MnGa2Se4 in I-4 (-3.6% biaxial strain in the (001) plane, other dimensions held) was studied in HSE06 hybrid DFT, where its calculated energy band gap equals 2.41 eV. In the lab, unstrained MnGa2Se4 (I-4) shows a band gap of 2.5 eV (single crystal, 298 K, optical absorption edge).

InB4NSb4 in R3m was studied in r2SCAN meta-GGA, where its lowest optical phonon frequency at Γ (imaginary shown as negative) equals 49.85 cm^-1.

rhombohedral TaLa2NaS6 in R3 was studied in GGA-PBEsol, where its compression modulus equals 36 GPa.

orthorhombic AgKCsSb in Ama2 was studied in DFT-LDA (remark: doubtful: it includes the strain energy of another functional's geometry), where its mixing energy relative to K2AgSb and Cs2AgSb in the Cmcm structure equals 21.52 meV atom⁻¹.